Simulation summary

tetragonal NbTiN (P4/nmm)
functional: r²SCAN+rVV10
cell volume per atom: 12.7 Å3/atom

AuCuCoSn (P3m1), at 15 GPa
functional: vdW-DF3-opt1
cell volume per atom: 15.2 Å3/atom

orthorhombic MoP (Pnma)
functional: DFT (LDA)
cell volume per atom: 14.0 Å3/atom
measured: MoP (P-6m2): volume 14.35 Å³/atom (diffraction)

trigonal GaB5P6 (P31m)
functional: DFT-PBEsol
cell volume per atom: 12.7 Å3/atom

tetragonal Pt8Hf (I4/mmm)
functional: SevenNet-0 (machine-learned potential)
cell volume per atom: 16.0 Å3/atom

CoPdNi2N (P4/mmm)
functional: DFT-PBEsol
cell volume per atom: 10.5 Å3/atom

orthorhombic InCu2Eu2 (Immm)
functional: PET-OMat-S (machine-learned potential)
cell volume per atom: 23.8 Å3/atom

orthorhombic Ga12Ru3Fe (Amm2), under biaxial strain of +3.6% in the (001) plane
functional: HISS
cell volume per atom: 17.6 Å3/atom

TiPd5Si4 (P4/mmm)
functional: HSEsol
cell volume per atom: 13.9 Å3/atom

CrMoPt4 (P4/mmm)
functional: MACE-MPA-0 (machine-learned potential)
cell volume per atom: 15.0 Å3/atom

trigonal Al5GaN6 (P31m)
functional: DFT-PBEsol
cell volume per atom: 10.6 Å3/atom

rhombohedral InZnPtBa (R3m), +0.75% [0001] uniaxial strain
functional: PET-OMAD-S (machine-learned potential)
cell volume per atom: 25.8 Å3/atom

orthorhombic Ga4NAs3 (Amm2)
functional: DFT-PBEsol
cell volume per atom: 19.5 Å3/atom

tetragonal AgRbS (P4/nmm)
functional: DFT-PBEsol
cell volume per atom: 24.4 Å3/atom

MgZrIrGa (F-43m)
functional: DFT-HSE06
cell volume per atom: 16.3 Å3/atom

monoclinic CdMgSi2Sb2As2 (C2)
functional: DFT (LDA)
cell volume per atom: 26.2 Å3/atom

Nb2Ni (I4/mcm)
functional: AM05
cell volume per atom: 15.3 Å3/atom

cubic spinel Zn2GeO4
functional: DFT-HSE06
cell volume per atom: 10.4 Å3/atom
measured: Zn2GeO4 (R-3): volume 13.41 Å³/atom (diffraction)

LaCu2InO4 (P-3m1), +1.5% biaxial strain in the (0001) plane
functional: SevenNet-0 (machine-learned potential)
cell volume per atom: 16.8 Å3/atom

monoclinic AsTe2 (C2/m)
functional: DFT (LDA)
cell volume per atom: 27.4 Å3/atom

cubic double perovskite TaScBa2O6
functional: DFT-PBEsol
cell volume per atom: 13.8 Å3/atom

cubic AlRu7 (Fm-3m)
functional: DFT-PBEsol
cell volume per atom: 13.4 Å3/atom

cubic AgCaSrAs (F-43m)
functional: MACE-MPA-0 (machine-learned potential)
cell volume per atom: 26.8 Å3/atom

2H-ZnS
functional: DFT-r2SCAN
cell volume per atom: 19.5 Å3/atom
measured: volume 19.81 Å³/atom (diffraction)

PdTl2Br6 (Fm-3m)
functional: B1WC
cell volume per atom: 28.6 Å3/atom

orthorhombic Zn4CdMgO6 (Pmm2)
functional: DFT-PBEsol
cell volume per atom: 12.4 Å3/atom

rutile VO2 (P42/mnm), external pressure of 2.5 GPa
functional: SevenNet-l3i5 (machine-learned potential)
cell volume per atom: 10.2 Å3/atom
measured: VO2 (P42/mnm) at ambient pressure: volume 9.77 Å³/atom (diffraction)

orthorhombic In2Ti3Hf3 (C222)
functional: WC
cell volume per atom: 19.4 Å3/atom

B3 BeSe
functional: SOGGA11
cell volume per atom: 17.1 Å3/atom

half-Heusler IrTiAs, external pressure of 8 GPa
functional: DFT-HSE06
cell volume per atom: 16.3 Å3/atom

Ga2TaAsO8 (Cmmm)
functional: r²SCAN+D3(BJ)-ATM+SOC
cell volume per atom: 10.1 Å3/atom

trigonal Nb2Li2Se3S (P3m1), +1.5% [11-20] uniaxial strain
functional: PET-OMAD-S+D3(BJ) (machine-learned potential)
cell volume per atom: 16.2 Å3/atom